DFT results

Task: estimate the r2SCAN meta-GGA result for the lithium gallium fluoride LiGaF4 (P2/c, monoclinic).
Answer: energy of formation -3.01 eV per atom

Q: What does r2SCAN meta-GGA give for CsCl-type CsH (Pm-3m, cubic)?
A: The volume is 27.7 Å³ per atom.
Measurements on CsH (Fm-3m) find a volume of 32.40 Å³/atom (diffraction).

Task: estimate the r2SCAN meta-GGA result for thoreaulite (SnTa2O6).
Answer: energy of formation -2.74 eV per atom

Q: What does r²SCAN with the coupling to phonons give for the copper beryllium phosphide Cu3BeP2 (P-4m2, tetragonal)?
A: The Sommerfeld coefficient γ in r2SCAN is 6.71 mJ/(mol K²).